Calculated properties

In the lab, BaCuTeF (P4/nmm) shows a band gap of 2.3 eV. According to G₀W₀@HSE06, BaCuTeF in P4/nmm (on the r2SCAN structure) has a calculated band gap of 2.5 eV.

At the DFT (r2SCAN) level, the Cu-Au-Ga compound Cu2Au2Ga in C2/c shows a quadrupole coupling size (Au) of 157 MHz and a highest NQR line (Au) of 82.5 MHz.

According to r2SCAN+rVV10, Sr4S3 (strontium sulfide) in R-3m has a resistivity times mean free path along worst axis of 240 ×10⁻¹⁶ Ω m² and a spin polarisation of current of -55 %.

According to DFT (r2SCAN), the 193Ir Mössbauer spectrum of Sr-Ir-Ga compound Sr3Ir2Ga2 in Pbcm has a quadrupole splitting (Ir) of -4.42 mm/s, a field gradient Vzz (Ir) of -25.6 ×10²¹ V/m² and a field gradient's asymmetry (Ir) of 0.87.

At the r2SCAN + spin-orbit coupling level, Mn2Co4Zn2C in I4/mmm shows an orbital moments (spins along a, Zn) of -0.002 μB.

At the r2SCAN + spin-orbit coupling level, Fe6AlB2 (iron aluminum boride) in Immm shows a magnetic anisotropy constant of 0.37 MJ/m³, a magnetic anisotropy energy of 0.036 meV per magnetic atom, a magnetic anisotropy field of 0.52 T, a magnetic hardness parameter of 0.38 and a bound on the energy product of 522 kJ/m³.

According to r2SCAN+rVV10 with HSE06 band edges, I-43d Sc4C3(100) on P4/nmm BiOF(001) (remark: this method missed its lab check) has a conduction offset (film less substrate) of -0.70 eV.

At the DFT (r2SCAN) level, monoclinic NaSbS2 in C2/c shows a rms displacement at 298 K (Sb, b) of 0.120 Å.

According to DFT (r2SCAN), xenotime-type EuAsO4 has a calculated band gap of 0.5 eV.

According to r2SCAN with HSE06 band edges, Nb on W's site in La3CoWO6S3 in P63/m (in the growth that favours it most) (remark: further charges may be stable) has a formation energy with Fermi level at valence band top (charge -1) of 0.82 eV.

According to r2SCAN with HSE06 band edges, Fe3Si on CdS(000-1) (remark: this method failed a lab check: a barrier's change between two contacts on one III–V crystal; this method failed a lab check: a barrier's change between two nitrides or other such compounds on Si or Ge) has an electron barrier of 0.16 eV.

According to DFT (r2SCAN), the 193Ir Mössbauer spectrum of Cr-Co-Ir compound CrCoIr2 in Cmcm has a quadrupole splitting (Ir) of 1.31 mm/s, a field gradient Vzz (Ir) of 7.91 ×10²¹ V/m² and a field gradient's asymmetry (Ir) of 0.67.

At the DFT (r2SCAN) level, Ba2AuGe3 (barium gold germanide) in Fmmm shows a field gradient Vzz (Au) of 34.3 ×10²¹ V/m², a field gradient's asymmetry (Au) of 0.04, a quadrupole coupling size (Au) of 454 MHz and a highest NQR line (Au) of 227 MHz.

At the r2SCAN+rVV10 level, Sr2MnGaTe5 (strontium manganese gallium telluride) in Cmc21 shows a rms displacement at 298 K (Ga, a) of 0.113 Å, a rms displacement at 298 K (Ga, b) of 0.129 Å, a rms displacement at 298 K (Ga, c) of 0.119 Å, a rms displacement at 298 K (Te, a) of 0.119 Å, a rms displacement at 298 K (Te, b) of 0.132 Å and a rms displacement at 298 K (Te, c) of 0.126 Å.

According to DFT (r2SCAN), the Sr-Pd-Ag-Sn compound Sr2Pd4AgSn3 in P-4m2 has a bulk over shear modulus of 7.08.

According to GW (G₀W₀@r2SCAN), PtSnS in Pca21 has a calculated least direct gap of 1.12 eV, a calculated band gap with spin-orbit coupling of 0.89 eV and a calculated least direct gap with spin-orbit coupling of 1.12 eV.

At the r2SCAN with HSE06 band edges level, germanium-site antimony in CaMgGe2O6 in C2/c (in the growth that favours it most) shows a formation energy with Fermi level in mid gap of 1.29 eV.

At the hybrid DFT (HSE06) level, Ca2BiZrO6 (calcium bismuth zirconium oxide) in R3 shows a calculated band gap of 1.1 eV.

At the DFT (r2SCAN) level, SrPtGeSi2 in I4mm shows a field gradient's asymmetry (Si) of 0.16.

According to DFT (r2SCAN), ordered In0.75Al0.25N in Cm has a hole polaron mass of 1.3 m_e.

According to r2SCAN+U, cubic PbVO3 has a shear modulus of 78.4 GPa, a Young's modulus of 208 GPa and a universal anisotropy index of 0.55.

At the DFT (r2SCAN) level, Y5Pd2Ag in I4/mcm shows a field gradient Vzz (Pd) of -5.18 ×10²¹ V/m², a field gradient's asymmetry (Pd) of 0.20, a quadrupole coupling size (Pd) of 82.7 MHz, a highest NQR line (Pd) of 24.6 MHz, a field gradient Vzz (Ag) of 1.53 ×10²¹ V/m² and a field gradient's asymmetry (Ag) of 0.00.

According to DFT (r2SCAN), the Ca-Hf-Au compound CaHfAu2 in P4/mmm has a field gradient Vzz (Hf) of 5.82 ×10²¹ V/m².

At the DFT (r2SCAN) level, ScMn2 in Cmcm shows a Curie temperature of 858 K, a mean field temperature of 1650 K and a Curie Weiss temperature of -1180 K.